DFT results

At the DFT (r2SCAN) level, Sr_Ba in Ba₂Pt₃ZnSi₄ [C222, orthorhombic] (substituted fraction x = 1/6) shows a substitutional energy of -0.4 eV.
At the DFT (PBEsol) level, Mg2Ga [P63/mmc] shows a cell volume per atom of 20 Å^3/atom. Experiment gives Mg2Ga (P-62c) a volume of 20.15 Å³/atom (diffraction).
At the DFT (r2SCAN) level, HgMgTe₂ [R3m, rhombohedral] shows a calculated minimum direct energy gap of 0.599 eV.
At the DFT (PBEsol) level, W_Zr (8-fold site) in Zr₅MnSb₃ [P6₃/mcm, hexagonal] (substituted fraction x = 1/20) (remark: doubtful: the cells may be in different spin or electronic states, so their differences needn't come from the stated change) shows a spin polarisation of the electronic states near the Fermi level of -2.31 %, a total magnetic moment per cell of 4.972 μB and a maximum spin magnetic moment on a single atom of 2.534 μB.
At the DFT (r2SCAN) level, Mg6AuGa [I4/mmm] shows a lattice parameter a of 4.893 angstrom, a length of lattice vector c of 13.36 angstrom, a density of 4.282 g/cm³, a mean nearest-neighbor separation of 2.909 angstrom and a shortest interatomic distance of 2.866 angstrom.
According to DFT (LDA), a (001)-oriented surface of NiCu [C2/m, monoclinic] (d_slab = 11.5 Å) (remark: doubtful: it includes the strain energy of another functional's geometry) has a surface formation energy of 3.0 J m-2.
According to MS-B86bl, LaPt2Au2 [Immm] has a cell volume per atom of 20 Å^3/atom.
According to DFT (PBEsol), InAl₄P₂Sb₃ [Cm, monoclinic] (remark: doubtful) has a me* of 0.33 m_0.
At the vdW-DF-C09 level, a (010)-oriented surface of Ti₆MoCo₅ [Cmmm, orthorhombic] (d_slab = 6.3 Å) (remark: doubtful) shows a N(E) within ~0.2 eV of EF of 0.762 states/eV per atom.
At the optB88-vdW level, the (100) surface of TaNb2Si2 [P4/mbm] (13.4 Å film) shows a work function of 4.6 eV.
At the DFT (r2SCAN) level, Y2Sc4InN7 [C2/m] shows a lattice parameter a of 14.31 angstrom, a b lattice parameter of 3.291 angstrom and a length of lattice vector c of 8.016 angstrom.
According to DFT (PBEsol), Ru substituting for Mo in gamma-MoC [P-6m2] (1 in 18) has a N(E) within ~0.4 eV of EF of 0.210 states/eV per atom.
At the rVV10 level, Zr_Hf× in Hf₂ZrSn₂Se₁₀ [P1̄, triclinic] (30-site supercell) shows a mean radial shift ⟨Δr⟩ of the defect's first neighbours (negative if inward) of 0.018 angstrom and a maximum host-atom displacement of 0.026 angstrom.
At the LDA (VWN) level, a (101)-oriented surface of Sc₃Ir₂Ni [P4/mmm, tetragonal] (d_slab = 12.0 Å) (remark: doubtful: it includes the strain energy of another functional's geometry) shows a surface formation energy of 2.3 J m-2.
According to DFT (PBEsol), the (100) surface of MoNiSi [Pnma] (6.0 Å film) has a calculated bandgap of 0.0 eV.
At the BEEF-vdW level, Pd_Cu (14-fold site) in Cu₁₇In₂ [R3̄m, rhombohedral] (substituted fraction x = 1/34) shows a N(E) within ~0.4 eV of EF of 0.332 states/eV per atom.
According to DFT (PBEsol), the (110) surface of Pt3Si [C2/m] (4.5 Å film) has a surface formation energy of 1.6 J m-2.
According to DFT (LDA), Sn_In (site 3 of 3) in In₃AlP₂Sb₂ [Pm, monoclinic] (substituted fraction x = 1/12) (remark: doubtful: it includes the strain energy of another functional's geometry) has a substitutional energy of 1.0 eV.
At the MACE-MPA-0 (machine-learned potential) level, a (010)-oriented surface of Au₃Ag₄ [Immm, orthorhombic] (d_slab = 4.1 Å) shows a surface formation energy of 0.8 J m-2.
According to DFT (PBEsol), Ni_Si (site 3 of 3) in La₂RhPt₃Si₄ [P4̄m2, tetragonal] (12.5% Ni doping) (remark: doubtful: the average over energy may be far from the value at the Fermi level itself, and can even change the other way) has a N(E) within ~0.4 eV of EF of 0.544 states/eV per atom.
At the RS-DDH level, V_S× (site 1 of 2) in La₅AgS₈ [I4̄, tetragonal] (28-site supercell) shows a calculated largest energy gap near the Fermi level of 1.471 eV and a calculated E_LUMO − E_HOMO of 1.471 eV.
At the r2SCAN+D3(BJ)-ATM level, a (010)-oriented surface of BaCaSi [Pnma, orthorhombic] (d_slab = 12.5 Å) shows a surface formation energy of 0.8 J m-2.
According to DFT (PBEsol), Ca2BN2F [Pnma] has a calculated bandgap of 2.9 eV.
At the DFT (PBEsol) level, Ta substituting for Zr in MgZrAu6 [C2/m] (1 in 4) shows a substitutional energy of 1.9 eV.
At the r2SCAN+SOC level, a (112̄0)-oriented surface of NaZrS₂ [R3̄m, rhombohedral] (d_slab = 7.2 Å) shows a N(E) within ~0.2 eV of EF of 0.354 states/eV per atom.
According to DFT (PBEsol), the (010) surface of BeZnTe2 [Pmc21] (21.4 Å film) has a valence band maximum below the vacuum level of 5.0 eV.
At the r2SCAN+D3(BJ) level, Nb substituting for Zr (next to 4 S and 2 Se) in ZrSSe [Pm] (1 in 8) shows a lattice parameter a of 6.402 angstrom, a b lattice parameter of 3.699 angstrom, a length of lattice vector c of 12.03 angstrom, an average nearest-neighbor distance at the 6-coordinate dopant site of 2.552 angstrom and a relative variation of the volume per atom of -1.885 %.
According to optPBE-vdW, a film with its surfaces parallel to the (100) planes of BaMgIn₃ (roughly 7 angstroms thick) has a N(E) within ~0.2 eV of EF of 0.831 states/eV per atom.
At the PET-OMAD-S (machine-learned potential) level, a neutral C vacancy in HfTa3C2 [P63/mmc] (48-atom cell, from the pure elements) shows an E_form of 1.5 eV.
At the DFT (r2SCAN) level, a (001)-oriented surface of SrMnZrN₃ [P2₁/m, monoclinic] (d_slab = 14.6 Å) (remark: doubtful) shows a work function of 2.5 eV.
At the DFT (r2SCAN) level, a (010)-oriented surface of cementite-type Cr₃C (d_slab = 9.9 Å) shows a N(E) within ~0.2 eV of EF of 0.955 states/eV per atom.
According to MACE-MPA-0 (machine-learned potential), a (112̄0)-oriented surface of HfZrN₂ [P6̄m2, hexagonal] (d_slab = 7.9 Å) has a surface formation energy of 2.2 J m-2.